{"compound": "Sn2GeC", "space_group": "#115", "system": "(001) in-plane biaxial strain of -2%", "method": "r²SCAN", "lattice parameter a [angstrom]": 3.855, "cell parameter along the c axis [angstrom]": 5.760, "ρ_calc [g/cm³]": 6.249, "average nearest-neighbour interatomic distance [angstrom]": 2.343, "minimum first-shell distance around C [angstrom]": 2.273, "longest C bond length in the first coordination shell [angstrom]": 2.273}
{"compound": "ordered SnS0.5Se0.5", "space_group": "#11", "method": "revPBE+SOC", "remark": "doubtful: it includes the strain energy of another functional's geometry", "ΔE relative to the Pmn21 configuration [meV atom⁻¹]": 0.075}
{"compound": "RuTiSr2O6", "space_group": "#87", "method": "PBE", "density of states N(E) averaged over approximately EF ± 0.2 eV [states/eV per atom]": 0.588}
{"compound": "FeW", "space_group": "#65", "system": "under uniaxial strain of +2% in the [001] direction", "method": "WC", "density of states N(E) averaged over approximately EF ± 0.4 eV [states/eV per atom]": 0.791, "largest atomic spin magnetic moment [μ_B]": 1.927}
{"compound": "wurtzite zinc sulfide", "system": "under uniaxial strain of +0.5% in the [0001] direction", "method": "PBE", "volume [Å³ per atom]": 20.3, "measured": "unstrained ZnS (P63mc): volume 19.81 Å³/atom (diffraction)"}
{"compound": "MoHfS4", "space_group": "#187", "method": "BLYP", "calculated band gap Eg [eV]": 0.00}
{"compound": "wurtzite InAs", "space_group": "P63mc", "method": "LDA", "volume [Å³ per atom]": 27.6, "measured": "InAs (F-43m): volume 27.79 Å³/atom (diffraction)"}
{"compound": "RhMo", "space_group": "#166", "system": "(0001) in-plane biaxial strain of +1%", "method": "PBE+SOC", "density of states N(E) averaged over approximately EF ± 0.2 eV [states/eV per atom]": 0.911, "Fermi velocity averaged over the Fermi surface [10⁵ m/s]": 5.819}
{"compound": "In2Ni3Au2", "space_group": "#8", "method": "MACE-MPA-0 (machine-learned potential)", "remark": "without LO-TO splitting", "top zone-centre optical mode [1/cm]": 200}
{"compound": "Cs4PbCl6", "space_group": "R-3c", "method": "PBE", "calculated smallest direct gap [eV]": 4.298, "measured": "optical gap 4.32 eV (polycrystal, optical absorption)"}
{"compound": "SnSi2", "space_group": "#139", "method": "PBE", "volume [Å³ per atom]": 19.9}
{"compound": "W3MoSe8", "space_group": "Pmm2", "system": "+1.5% uniaxial strain along [010]", "method": "PBE+D3(BJ)", "remark": "doubtful", "CBM effective mass [m_0]": 0.76}
{"compound": "GaIn2BaNaP4", "space_group": "#111", "system": "under uniaxial strain of -1.5% in the [001] direction", "method": "PBE", "volume [Å³ per atom]": 28.5}
{"compound": "Ge2SSe", "space_group": "P21/m", "system": "+1.2% biaxial strain in the (001) plane", "method": "rev-vdW-DF2", "lattice parameter a [angstrom]": 4.409, "unit-cell parameter b [angstrom]": 3.838, "cell parameter along the c axis [angstrom]": 10.74, "ρ_calc [g/cm³]": 4.685, "average nearest-neighbour interatomic distance [angstrom]": 2.496, "minimum first-shell distance around Ge [angstrom]": 2.444}
{"compound": "antiperovskite PbCa3O", "space_group": "#221", "method": "PBEsol", "lattice parameter a [angstrom]": 4.804, "ρ_calc [g/cm³]": 5.144, "average nearest-neighbour interatomic distance [angstrom]": 2.601, "measured": "a = 4.85 Å (single crystal, 295 K, single-crystal X-ray diffraction)"}
{"compound": "WTiB3", "space_group": "#63", "method": "WC", "calculated band gap Eg [eV]": 0.00}
{"compound": "SnTiS4", "space_group": "#119", "system": "at a pressure of 4.5 GPa", "method": "PBE", "lattice parameter a [angstrom]": 4.905, "cell parameter along the c axis [angstrom]": 11.26, "ρ_calc [g/cm³]": 3.615, "average nearest-neighbour interatomic distance [angstrom]": 2.410, "minimum first-shell distance around S [angstrom]": 2.339, "longest S bond length in the first coordination shell [angstrom]": 2.498}
{"compound": "Ni", "space_group": "Fm-3m", "method": "PBE", "volume [Å³ per atom]": 10.9, "measured": "volume 10.94 Å³/atom (293 K, diffraction)"}
{"compound": "HfO2", "space_group": "P42/nmc", "system": "-1.2% biaxial strain in the (001) plane", "method": "PBEsol", "remark": "without LO-TO splitting", "top zone-centre optical mode [1/cm]": 700, "measured": "unstrained HfO2 (monoclinic, P21/c): highest zone-centre phonon 774 cm⁻¹ (highest Raman-active mode, Raman spectroscopy)"}
{"compound": "CdI2-type palladium ditelluride", "method": "PBE", "density of states N(E) averaged over approximately EF ± 0.2 eV [states/eV per atom]": 0.465, "Fermi velocity averaged over the Fermi surface [10⁵ m/s]": 7.070}
{"compound": "NiAuSn8", "space_group": "C222", "system": "-2% biaxial strain in the (001) plane", "method": "LDA", "remark": "doubtful", "density of states N(E) averaged over approximately EF ± 0.2 eV [states/eV per atom]": 0.370, "strain energy Es [meV atom⁻¹]": 9.395}
{"compound": "V2TiWO8", "space_group": "#6", "system": "+5.4% shear, axes [010] and [001]", "method": "RPBE", "density of states N(E) averaged over approximately EF ± 0.4 eV [states/eV per atom]": 0.369, "spin polarization P close to the Fermi level [%]": 75.28, "largest atomic spin magnetic moment [μ_B]": 1.553}
{"compound": "Ag2MnSnS4", "space_group": "I-42m", "system": "-1% biaxial strain in the (001) plane", "method": "PBEsol", "largest atomic spin magnetic moment [μ_B]": 4.073, "strain energy Es [meV atom⁻¹]": 0.752, "mean biaxial stress (tension positive) [GPa]": -0.499}
{"compound": "ThCr2Si2-type Co2LaP2", "system": "+3% biaxial (110) strain at constant perpendicular cell length", "method": "PBEsol", "remark": "doubtful", "strain energy Es [meV atom⁻¹]": 23.16}